Calculated properties

GFN1-xTB (tight binding) predicts that Al1 As5 Ga7 P3 (No. 6) has an average volume per atom of 23.1 Å^3/atom.
In the lab, Si3N4 (amorphous) shows a band gap of 5.0 eV (298 K). HSE06@PBE gives β-Si3N4 (P63/m) a theoretical energy band gap of 5.79 eV.
PBEsol predicts that the (11-20) surface plane of C1 In2 S1 (No. 160) (3.8 Å film) has a theoretical energy band gap of 1.04 eV.
rev-vdW-DF2 gives a two-dimensional crystal of 1T-FeCl<sub>2</sub> (No. 164) (2 layers) an electronic density of states near the Fermi level (within about 0.2 eV) of 0.804 states/eV per atom, a spin polarization near the Fermi level of -100 % and a highest spin moment of any atom of 3.498 μ_B.
HSE06@PBE gives Mo2S2SeTe (P3m1) (under -3% of biaxial strain in the (0001) plane) a theoretical maximum bandgap in the neighbourhood of the Fermi energy of 1.031 eV and a theoretical electronic gap between occupied and empty levels of 1.031 eV.
PBEsol gives the (110) surface plane of C2 Ca1 Ga2 (No. 10) (7.7 Å film) (remark: doubtful) an electronic density of states near the Fermi level (within about 0.2 eV) of 0.256 states/eV per atom.
PET-OMat-S+D3(BJ) (machine-learned potential) predicts that Al1 N4 Sc3 (No. 166) has an average volume per atom of 10.5 Å^3/atom.
LDA gives Ga1 In1 Se1 Te1 (No. 156) a VRH shear modulus G of 16.80 GPa, a Young's modulus (Voigt–Reuss–Hill average) of 42.20 GPa, a C<sub>11</sub> of 76.36 GPa, a C<sub>12</sub> of 23.95 GPa and a C<sub>13</sub> of 13.51 GPa.
Experimentally, Al1 La1 O3 (perovskite, R-3c) has a formation enthalpy of -1801.6 kJ/mol, or -3.7345 eV/atom (298 K). PBEsol gives Al1 La1 O3 (No. 74) a formation enthalpy of -3.40 eV/atom.
In the lab, Na3Bi (bilayer (two triple layers), (001) oriented, P63/mmc) shows a band gap of 0.41 eV (few layers, film, 2 layers, 5 K, scanning tunnelling spectroscopy). HSE06 gives hexagonal Na3Bi (P63/mmc) a theoretical smallest direct gap of 0.239 eV.
PBE predicts that C3 Ge1 Si3 Sn1 (No. 156) has an electronic density of states near the Fermi level (within about 0.2 eV) of 0.153 states/eV per atom.
PBE predicts that the (100) surface plane of Br1 I5 Rb2 Si1 (No. 107) (15.8 Å film) (remark: doubtful: it includes the strain energy of another functional's geometry) has a specific surface energy of 0.11 J m-2.
PBE gives Al4 Bi3 Sb1 W4 (No. 44) a mean bond length at the Sb site for 10-fold coordination of 2.910 Å.
PBEsol gives tantalum on the zirconium site (Ta<sub>Zr</sub>) (site 2 of 2) in B8 Hf1 Mo1 Zr2 (No. 47) (12.5% Ta) an a of 3.123 Å, a b of 5.389 Å, a c-axis length of 6.786 Å, an avg. dopant–NN distance (12 neighbors) of 2.492 Å and a volumetric strain based on volume per atom of -0.724 %.
PBEsol gives the (110) surface plane of Bi1 Pb1 (No. 123) (12.5 Å film) (remark: doubtful: the k-mesh, or the interpolation on it, may be too coarse) an electronic density of states near the Fermi level (within about 0.2 eV) of 0.593 states/eV per atom.
PW91 gives the (010) surface plane of As3 Ga2 In2 P1 (No. 8) (6.2 Å film) a valence band maximum below the vacuum level of 5.01 eV.